DFT results

HSE06 predicts that CuGaBr4 in #82 has an average electron effective mass of 0.43 m0. r2SCAN0 predicts that wurtzite AlAs has a calculated band gap E_g of 3.29 eV. As measured, AlAs (F-43m) has a band gap of 2.15 eV (300 K). PBEsol predicts that Ti3Mn2Fe in P4/mmm has an average volume per atom of 12.6 Å3/atom. HSE06 gives CsAgCdO2 in #12 (remark: doubtful) a direction-averaged hole mass m_h (harmonic mean) of 1.556 m0. PBEsol gives tetragonal double perovskite Sr2CdWO6 (at 6 GPa) a calculated band gap E_g of 3.08 eV. r²SCAN gives SrAl2Sb2 in #166 a formation enthalpy of -0.57 eV atom⁻¹. PET-MAD-S 1.6 (machine-learned potential) predicts that CSi3 in Cm has an average volume per atom of 14.3 Å3/atom. TPSSh predicts that GeSi2 in #141 (at 1 GPa) has a calculated smallest direct gap of 1.006 eV. r2SCAN+D3(BJ) gives rhombohedral Se in #148 an average volume per atom of 27.4 Å3/atom. Experiment gives it a volume of 27.51 Å³/atom (diffraction). HSE06 gives ScIrCoAl in #216 a ν (Hill average) of 0.230, a speed of sound (longitudinal, polycrystalline) of 6.051 km s⁻¹, a polycrystalline transverse sound velocity of 3.582 km s⁻¹ and a θ_D^el of 490.0 K. PBEsol gives Sc4In3N7 in #160 (-1.5% uniaxial strain along [0001]) (remark: without LO-TO splitting) a top zone-centre optical mode of 628 cm⁻¹. LDA gives LiAgGa2S4 in #121 an average volume per atom of 19.4 Å3/atom. PBEsol predicts that ZrZnAg2 in I-4m2 has a formation enthalpy of -0.14 eV atom⁻¹. r²SCAN predicts that WPd2 in #71 (remark: without LO-TO splitting) has a top zone-centre optical mode of 223 cm⁻¹. HSE06 predicts that TlInRuH6 in #149 (remark: without LO-TO splitting) has a top zone-centre optical mode of 1874 cm⁻¹. PET-OMat-S (machine-learned potential) predicts that Ba2Ni2Pt in #164 has a formation enthalpy of -0.28 eV atom⁻¹. PET-OMat-S (machine-learned potential) predicts that AgNiP in #139 has an elastic constant C44 of 9.17 GPa, a ν (Hill average) of 0.449, a speed of sound (longitudinal, polycrystalline) of 4.080 km s⁻¹, a polycrystalline transverse sound velocity of 1.243 km s⁻¹ and a θ_D^el of 173.1 K. r²SCAN gives D022-Mn3Ga in #139 (+1% uniaxial strain along [001]) a lowest Γ-point phonon frequency excluding acoustic modes (imaginary reported as negative) of 180.3 cm⁻¹. r²SCAN predicts that Hf5In in P4/mmm (on the lattice of Nb5In) has a DOS near E_F (about ±0.2 eV) of 1.123 states/eV per atom, a Drude plasma energy ħω_p averaged over directions of 4.483 eV, a Drude plasma frequency for light polarized in the basal plane of 5.245 eV, a ħω_p,c of 2.296 eV, a product of resistivity and electron mean free path, averaged over directions of 9.109 10⁻¹⁶ Ω m² and a resistivity–mean free path product in the basal plane of 6.886 10⁻¹⁶ Ω m². LDA gives CdGaBiTe2Se2 in #5 (remark: doubtful: it includes the strain energy of another functional's geometry) a formation enthalpy of -0.20 eV atom⁻¹. r²SCAN gives BaNiO2 in Cmcm (+2.4% shear strain between [001] and [010]) (remark: without LO-TO splitting) a top zone-centre optical mode of 604 cm⁻¹. r2SCAN+rVV10 gives ZnPb3O4 in #25 a formation enthalpy of -1.24 eV atom⁻¹. r2SCAN+D3(BJ)-ATM predicts that NaLi2O3 in #155 has a formation enthalpy of -1.31 eV atom⁻¹. LDA gives MoAl in #227 a lowest Γ-point phonon frequency excluding acoustic modes (imaginary reported as negative) of 193.7 cm⁻¹. HSE06 gives BaSr2H3O3Br3 in R3 (remark: doubtful: it includes the strain energy of another functional's geometry) a formation energy referenced to the P3m1 phases of SrHOBr and BaHOBr of -4.295 meV atom⁻¹. PET-MAD-S 1.6 (machine-learned potential) gives Zn3Si in #25 a lowest Γ-point phonon frequency excluding acoustic modes (imaginary reported as negative) of 36.81 cm⁻¹. r²SCAN gives In3GaP2Sb2 in R3m (+1.2% biaxial strain in the (0001) plane) an a-axis length of 4.378 Å, a cell length c of 42.28 Å, a volumetric mass density of 5.108 g/cm^3, an average nearest-neighbor distance of 2.588 Å, a shortest In nearest-neighbour distance of 2.568 Å and a maximum first-shell bond length around indium of 2.828 Å. OFR2 gives Hf5Zn in #189 a formation enthalpy of 0.01 eV atom⁻¹. HSE06 predicts that LiZn2GaS4 in #121 has a bulk elastic modulus of 61 GPa. PBEsol predicts that LaPt in #63 has a DOS near E_F (about ±0.2 eV) of 0.703 states/eV per atom, a mean Fermi velocity ⟨v_F⟩ of 5.533 10⁵ m/s, a Drude plasma energy ħω_p averaged over directions of 5.344 eV and a product of resistivity and electron mean free path, averaged over directions of 11.13 10⁻¹⁶ Ω m². PET-OMat-S (machine-learned potential) gives MgZnO2 in #160 (at 2 GPa) an average volume per atom of 12.1 Å3/atom. HISS predicts that Ta3Pt4Cu in #47 has a bulk elastic modulus of 263 GPa.